Measurements on Ti (P63/mmc) find a volume of 17.66 Å³/atom (diffraction). With GFN1-xTB (tight binding), we obtain for Ti (space group Fm-3m) a mean atomic volume of 18 Å3/atom. Calculations on ordered Sc0.75Al0.25N (space group Pmmm) with PBE yield a ρ of 4.168 g/cc, a nearest-neighbor distance averaged over all atoms of 2.176 Å, a cell length a of 3.119 Å, a b lattice parameter of 4.468 Å, a c-axis length of 6.230 Å and an avg. NN distance at the Al site (6 neighbors) of 2.168 Å. With PBEsol0, we obtain for InVO4 (space group Cmmm) a calculated electronic band gap of 2.7 eV. Calculations on SnGe6SeTe6 (space group Cm) (+4.5% uniaxial strain along [100], other dimensions held) with PBE yield a nearest-neighbor distance averaged over all atoms of 2.815 Å, a minimum distance from Te to its nearest neighbors of 2.831 Å and a maximum first-shell bond length around tellurium of 3.495 Å. Calculations on Sc2InY2N5 (space group R-3m) with PET-OMat-S (machine-learned potential) yield a mean atomic volume of 13 Å3/atom. Calculations on ZrSnS4 (space group P2/m) (+1% uniaxial strain along [001]) with LDA (remark: without LO-TO splitting) yield a highest-frequency Γ mode without LO–TO splitting of 332 cm^-1. With PBEsol, we obtain for a nanosheet of CuSnO2 (+1% uniaxial strain along a shortest lattice vector) (remark: doubtful) an in-plane strain perpendicular to the loading direction of -0.480 %. With PBE+D3(BJ), we obtain for InGaS2 (space group R3m) a formation energy from the elements of -0.6 eV atom⁻¹. Calculations on SnReSe4 (space group P-6m2) (on the lattice of SnReS4) with LDA yield a DOS near EF (about ±0.2 eV) of 0.683 states/eV per atom. Calculations on PbZrO3 (space group I4/mcm) with PBEsol yield a me* of 0.29 m0. With HSE06, we obtain for K2LiVS4 (space group Fddd) (+2% biaxial strain in the (001) plane) a calculated minimum direct energy gap of 2.658 eV. Calculations on NbVN2 (space group P-6) (+1.5% biaxial strain in the (0001) plane) with r²SCAN yield a mean atomic volume of 10 Å3/atom.